Calculated properties

We ran r2SCAN on Gd3O12Sb5 (I-43m) (remark: the magnetic order is undecided) and found that its net magnetic moment is 0.3 μB per atom.
When As2In2SeZn (Imm2) is calculated with r2SCAN, the net magnetic moment is 0.0 μB per atom.
We ran r2SCAN on La4O18OsSi5 (P1) and found that its net magnetic moment is 0.0 μB per atom.
When alpha-CdO4S is calculated with r2SCAN+rVV10, the net magnetic moment is 0.0 μB per atom.
We ran HSE06 on Cu8O16Sr7Zn (Cm) and found that its net magnetic moment is 0.0 μB per atom.
When Fe3Nd3O12Sc2 (Ia-3d) is calculated with r2SCAN+U (remark: 4f moments left out), the net magnetic moment is 0.0 μB per atom.
When C3PbTi4 (P63/mmc) is calculated with r2SCAN, the net magnetic moment is 0.0 μB per atom.
When K2Mo9Se9 (P63/m) is calculated with r2SCAN, the net magnetic moment is 0.0 μB per atom.
We ran r2SCAN on Sm3ErO6 (R-3) (remark: 4f moments left out) and found that its net magnetic moment is 0.0 μB per atom.
When Ag2Ca (P63/mmc) is calculated with r2SCAN, the net magnetic moment is 0.0 μB per atom.
When B2Mn5Si (I4/mcm) is calculated with r2SCAN+rVV10, the net magnetic moment is 1.2 μB per atom. As measured, B2Mn5Si (I4/mcm) has a saturation moment per atom of 0.7662 μB (polycrystal, 5 K, SQUID magnetometry).
When Li4Ni3O16Ti5 (P1) is calculated with r2SCAN+U+rVV10 (remark: the magnetic order is undecided), the net magnetic moment is 0.1 μB per atom.